{"formula": "Ba3P2O2Se6", "sg": "P-3m1, No. 164", "xc": "GGA-PBEsol", "V/N [Å^3/atom]": 26.7}
{"formula": "wurtzite GaN", "sg": "P63mc", "xc": "r²SCAN", "V/N [Å^3/atom]": 11.4, "experiment": "volume 11.52 Å³/atom (diffraction)"}